Computed values

We ran r²SCAN+D4 on Sc5Sn3 (P63/mcm, #193) and found that its lattice constant a is 8.400 Å and its lattice constant c is 6.069 Å. Measurements on it find a = 8.35, c = 6.055 Å (diffraction).
When AlB2-type TiB2 (P6/mmm) is calculated with r²SCAN+rVV10, the volume is 8.5 Å³ per atom. Experimentally, it has a volume of 8.55 Å³/atom (diffraction).
When 1T-zirconium(IV) sulfide is calculated with BLYP (remark: it relaxed far from the starting structure; of the electrons alone, at long wavelengths), the refractive index is 2.15 and the birefringence is 1.14. As measured, ZrS2 (P-3m1) has a refractive index of 1.74 (along c).
When wolframite-type magnesium tungsten oxide is calculated with PBE+D3, under hydrostatic pressure, the bulk modulus is 141 GPa. When it is measured, the bulk modulus is 160 GPa (wolframite, powder, high-pressure x-ray diffraction).
When scheelite-type SrMoO4 (I41/a) is calculated with r²SCAN0 (remark: the highest polar mode's), the TO phonon at Γ is 840 cm⁻¹.
When ZnBr2 (I41/acd) is calculated with GGA-PBEsol, the formation energy is -0.86 eV per atom. Experimentally, it has a formation enthalpy of -330 kJ/mol (tetragonal).
When CoPS3 (cobalt phosphorus trisulfide) (C2/m, #12) is calculated with HSEsol, the volume is 19.5 Å³ per atom.
We ran r²SCAN0 on FeB-type YPt (Pnma) and found that its volume is 21.9 Å³ per atom.